{"compound": "Ni₂CoSn", "space_group": "F-43m", "method": "revPBE", "remark": "not the ground state", "density of states N(E) averaged over approximately EF ± 0.2 eV [states/eV per atom]": 1.467, "⟨vF⟩ [10⁵ m/s]": 2.137, "spin polarization P close to the Fermi level [%]": -61.69, "highest spin magnetic moment among all atomic sites [Bohr magnetons]": 1.163}
{"compound": "CoAl₃", "space_group": "P4/mmm", "system": "(001) in-plane biaxial strain of +0.8%", "method": "r2SCAN+rVV10", "density of states N(E) averaged over approximately EF ± 0.2 eV [states/eV per atom]": 0.414, "⟨vF⟩ [10⁵ m/s]": 6.049, "strain energy Es [meV atom⁻¹]": 1.274, "half-trace of the in-plane stress tensor (compression negative) [GPa]": 1.899}
{"compound": "NbZrSi4", "space_group": "F222", "system": "at 2.5 GPa", "method": "RPBE", "density of states N(E) averaged over approximately EF ± 0.2 eV [states/eV per atom]": 0.223}
{"compound": "RuPdNi₂Ge₄", "space_group": "Pm", "system": "(001) in-plane biaxial strain of -2.25%", "method": "DFT-PBEsol", "density of states N(E) averaged over approximately EF ± 0.2 eV [states/eV per atom]": 0.292, "strain energy Es [meV atom⁻¹]": 11.06, "half-trace of the in-plane stress tensor (compression negative) [GPa]": -5.508}
{"compound": "VW3MoC4N", "space_group": "Cm", "system": "+2.25% uniaxial strain along [100], other dimensions held", "method": "DFT-PBEsol", "density of states N(E) averaged over approximately EF ± 0.2 eV [states/eV per atom]": 0.163, "strain energy Es [meV atom⁻¹]": 13.07, "uniaxial tensile stress (negative in compression) [GPa]": 18.50}
{"compound": "BiSc₂InN₄", "space_group": "P4/mmm", "system": "with the lattice vectors of YSc₂InN₄", "method": "DFT-r2SCAN", "density of states N(E) averaged over approximately EF ± 0.2 eV [states/eV per atom]": 0.122}
{"compound": "Ag₂I₃", "space_group": "R-3c", "method": "RPBE", "density of states N(E) averaged over approximately EF ± 0.2 eV [states/eV per atom]": 1.137}
{"compound": "MgCu2-type ZrZn₂", "method": "DFT-PBEsol", "density of states N(E) averaged over approximately EF ± 0.2 eV [states/eV per atom]": 1.233, "temperature of fusion (T_fus) [K]": 1412, "measured": "melting point = 1453 K (quoted from phase-diagram compilations)"}
{"compound": "TaMoS₄", "space_group": "P-6m2", "system": "at a pressure of 6 GPa", "method": "DFT-r2SCAN", "density of states N(E) averaged over approximately EF ± 0.2 eV [states/eV per atom]": 0.385}
{"compound": "Cu4PtNi2Al", "space_group": "R-3m", "system": "at 12 GPa", "method": "PW91", "density of states N(E) averaged over approximately EF ± 0.2 eV [states/eV per atom]": 0.475}
{"compound": "BaCrSb2", "space_group": "I4/mmm", "system": "at 2 GPa", "method": "optB88-vdW", "density of states N(E) averaged over approximately EF ± 0.2 eV [states/eV per atom]": 0.729, "highest spin magnetic moment among all atomic sites [Bohr magnetons]": 3.201}
{"compound": "TaSe₂", "space_group": "R-3m", "system": "with the lattice vectors of TaS₂", "method": "DFT (LDA)", "density of states N(E) averaged over approximately EF ± 0.2 eV [states/eV per atom]": 0.479, "⟨vF⟩ [10⁵ m/s]": 6.130}